Simulation summary

rock-salt NiO
functional: rVV10
cell parameter a: 4.224 Å
measured: a = 4.18 Å (NaCl type, phase in directionally solidified NiO-Gd2O3 eutectic, X-ray diffraction)

Tl2O [R-3m]
functional: vdW-DF2
cell parameter a: 3.753 Å
c: 40.727 Å
measured: a = 3.516, c = 37.67 Å (trigonal)

double perovskite La2MgTiO6
functional: vdW-DF2
cell parameter a: 5.672 Å
b: 5.736 Å
c: 9.834 Å
interaxial angle β: 125.15 °
measured: a = 5.564 Å (powder XRD, on the paper's own axes)

rock-salt TmTe, 4f electrons treated as valence
functional: LDA+U
μ_spin(Tm): 1.01 Bohr magnetons